At the LDA level, orthorhombic SnGaGe2 in Pmm2 shows a mean Fermi velocity ⟨v_F⟩ of 10.80 10⁵ m/s.

At the PBEsol level, monoclinic Si2CGe in Cm shows a shortest Ge–X distance (X in the first shell) of 2.267 Å and a largest Ge–ligand distance in the first coordination shell of 2.426 Å.

According to SevenNet-l3i5 (machine-learned potential), rhombohedral Li2TaNbSe6 in R3 has a stiffness matrix element C44 of 7.03 GPa.

At the PET-MAD-S 1.6 (machine-learned potential) level, rhombohedral Cu3SbSe4 in R3m (at p = 4.5 GPa) shows a cell volume per atom of 21 Å³/atom. As measured, Cu3SbSe4 (I-42m) at ambient pressure has a volume of 22.59 Å³/atom (diffraction).

According to PBE, orthorhombic PtNi3Si4 in Pmc2_1 (+2% uniaxial strain parallel to [100]) has a near-Fermi-level density of states (DOS, window half-width ≈ 0.4 eV) of 0.269 states/eV per atom and an axial stress under uniaxial loading (tensile positive) of 1.943 GPa.

According to GFN1-xTB (tight binding), orthorhombic AgCuHgI4 in P222 (biaxial ε_∥ = -2%, (001) plane) has a cell volume per atom of 36 Å³/atom.

According to PBE, monoclinic Cr11MnAs7 in Pm has a cell volume per atom of 14 Å³/atom.

At the PET-OMat-S (machine-learned potential) level, hexagonal Co6HfSiGe5 in P6mm shows an E_f of -0.3 eV per atom.

According to PBE+D3(BJ), tetragonal Al3Sn in I4/mmm has an E_f of 0.2 eV per atom.

At the PBE+D3(BJ) level, rhombohedral Zn5SSe4 in R3m (biaxial ε_∥ = +1%, (0001) plane) shows a harmonic average of the effective mass of holes over crystal directions of 0.262 m_0.

According to HSEsol, rhombohedral MgSiN2 in R3m (fixed MgGeN2 cell) has a theoretical minimum direct energy gap of 2.212 eV. Measurements on MgSiN2 (Pna21) find a smallest direct gap of 6.35 eV (film, optical transmittance).

At the PBE+U level, orthorhombic K2TaVO6 in Amm2 (biaxial ε_∥ = -2.25%, (001) plane) (remark: doubtful) shows a harmonic average of the effective mass of holes over crystal directions of 1.458 m_0.

According to PBE, orthorhombic CoNiAl2 in Pmm2 (+1% uniaxial strain parallel to [001]) has a cell volume per atom of 12 Å³/atom.

At the PBE level, Pb2NbTiO6 in P4mm shows a lattice parameter a of 5.694 Å, a c-axis lattice parameter of 4.040 Å and a mean distance d_avg of the 6 nearest atoms from the Nb site of 2.020 Å.

According to PBEsol, ferroelectric LiNbO3 (biaxial ε_∥ = -1.5%, (10-10) plane) has a theoretical bandgap of 3.4 eV. In experiments on unstrained LiNbO3 (R3c), the optical gap is 3.78 eV.

At the PBE level, tetragonal LiLa2Ni2 in P4/mbm shows a lattice parameter a of 7.587 Å and a c-axis lattice parameter of 3.861 Å.

At the PET-MAD-S 1.6 (machine-learned potential) level, orthorhombic TaInF5 in Immm (remark: doubtful: it includes the strain energy of another functional's geometry) shows an E_f of -2.3 eV per atom.

At the MACE-MPA-0 (machine-learned potential) level, ilmenite-type MnSnO3 shows a cell volume per atom of 13 Å³/atom. In experiments on it, the volume is 12.02 Å³/atom (diffraction).

According to PBE, CaCoO2 in P4/mmm (+1.6% uniaxial strain along [100]) has a density of states at the Fermi level of 0.776 states/eV per atom, a mean Fermi velocity ⟨v_F⟩ of 2.750 10⁵ m/s, a spin polarization around the Fermi energy of -77.19 %, a maximum local spin moment of 1.809 μB, a ΔE vs. the undeformed cell of 1.519 meV/atom and an axial stress under uniaxial loading (tensile positive) of 2.606 GPa.

According to PBE, monoclinic Ti2SiGe in C2/m (biaxial ε_∥ = -1.2%, (001) plane) has a lowest optical phonon frequency at Γ (imaginary shown as negative) of 72.95 cm^-1.

According to PET-OMat-S (machine-learned potential), cubic TiAs in Fm-3m has a bulk modulus B of 116 GPa.

According to PBEsol, trigonal HfTiTa2Nb2C6 in P3m1 (-1.2% uniaxial strain parallel to [0001]) has a near-Fermi-level density of states (DOS, window half-width ≈ 0.4 eV) of 0.304 states/eV per atom, a ΔE vs. the undeformed cell of 2.255 meV/atom and an axial stress under uniaxial loading (tensile positive) of -5.475 GPa.

At the r2SCAN level, hexagonal NaCu2 in P6/mmm shows a density of 5.563 g cm⁻³, an avg. NN distance r_NN of 2.562 Å, a lattice parameter a of 4.493 Å, a c-axis lattice parameter of 2.562 Å and a mean distance d_avg of the 12 nearest atoms from the Na site of 2.838 Å.

At the r2SCAN level, InGa2AsSb2 in I-4m2 shows a cell volume per atom of 29 Å³/atom.

At the PET-OMat-S (machine-learned potential) level, SrCd2Ag in P4/mmm (on the lattice of SrIn2Ag) shows a lowest optical phonon frequency at Γ (imaginary shown as negative) of 48.62 cm^-1.

According to PBE, cubic LiBaLaTeO6 in F-43m (at p = 16 GPa) has a cell volume per atom of 12 Å³/atom.

At the SevenNet-0 (machine-learned potential) level, rhombohedral YScTe2 in R-3m shows an arithmetic mean of the Voigt and Reuss shear moduli of 20.71 GPa, a Hill-averaged Young's modulus of 55.56 GPa, a stiffness matrix element C11 of 92.42 GPa, a stiffness matrix element C12 of 34.78 GPa, a stiffness matrix element C13 of 52.35 GPa and a stiffness matrix element C33 of 63.81 GPa.

According to PBE, tetragonal TlGaAs2 in P4/mmm (remark: doubtful) has a mean Fermi velocity ⟨v_F⟩ of 9.039 10⁵ m/s.

At the PBE level, trigonal InGa2Al3N6 in P3m1 shows a theoretical bandgap of 1.1 eV.

According to PBE+D3(BJ), trigonal InGa3Te4 in P3m1 (biaxial ε_∥ = +1%, (0001) plane) has a lattice parameter a of 4.175 Å, a c-axis lattice parameter of 16.66 Å, a density of 5.510 g cm⁻³, an avg. NN distance r_NN of 2.634 Å, a shortest Te–X distance (X in the first shell) of 2.707 Å and a largest Te–ligand distance in the first coordination shell of 2.820 Å.

At the SevenNet-l3i5 (machine-learned potential) level, cubic YbNiSb in F-43m (biaxial ε_∥ = +2.4%, (001) plane) shows a cell volume per atom of 22 Å³/atom. Measurements on unstrained YbNiSb (F-43m) find a volume of 20.23 Å³/atom (diffraction).

According to r2SCAN, monoclinic MgCd4ZnTe6 in Cm has an E_f of -0.6 eV per atom.